Simulation summary

wurtzite-stannite Cu2CdSiS4 by OFR2 => a 7.577 Å, unit cell dimension b 6.405 Å, lattice constant c 6.213 Å; vs lab value: a = 7.6, b = 6.48, c = 6.25 Å (diffraction, on the paper's own axes)
indium(III) chloride (#12) by BLYP (remark: it relaxed far from the starting structure) => a 6.740 Å, unit cell dimension b 11.673 Å, lattice constant c 11.038 Å, lattice angle β 101.51 °; vs lab value: a = 6.415, b = 11.09, c = 6.292 Å (229.99 K, X-ray diffraction, on the paper's own axes)
η-AuSn4 (#68) by revPBE => a 6.725 Å, unit cell dimension b 11.984 Å, lattice constant c 6.685 Å; vs lab value: a = 6.547, b = 11.757, c = 6.496 Å (X-ray diffraction, on the paper's own axes)
tantalum pentachloride (#12) by BLYP (remark: it relaxed far from the starting structure) => a 32.537 Å, unit cell dimension b 26.595 Å, lattice constant c 10.879 Å, lattice angle β 91.34 °
Ba4Cu3Ge20 clathrate by HSE06+D3 => a 10.543 Å; vs lab value: a = 10.676 Å (diffraction)
MAX-phase chromium aluminum carbide by rVV10 => a 2.856 Å, lattice constant c 12.759 Å; vs lab value: a = 2.86, c = 12.82 Å (H phase)
L21 Co2FeGe by PBE0 => a 5.715 Å; vs lab value: a = 5.743 Å (powder X-ray diffraction)
filled skutterudite CeRu4P12 by PBEsol => a 8.008 Å; vs lab value: a = 8.042 Å (polycrystal, X-ray diffraction)
potassium triniobate (#63) by PBE0 => a 3.785 Å, unit cell dimension b 21.478 Å, lattice constant c 8.963 Å; vs lab value: a = 3.799, b = 21.16, c = 8.903 Å (diffraction, on the paper's own axes)
δ3-molybdenum mononitride by PBE+D3 => a 5.693 Å, lattice constant c 5.637 Å; vs lab value: a = 5.725, c = 5.608 Å (hexagonal, N superlattice)
Li2In2GeSe6 (Cc) by r2SCAN => a 12.859 Å, unit cell dimension b 7.535 Å, lattice constant c 12.788 Å, lattice angle β 109.78 °; vs lab value: a = 12.723, b = 7.453, c = 12.67 Å (single crystal, 296 K, single-crystal diffraction, on the paper's own axes)
YAB (YAB) by PBE+D3 => a 9.324 Å, lattice constant c 7.247 Å; vs lab value: a = 9.288, c = 7.226 Å (huntite)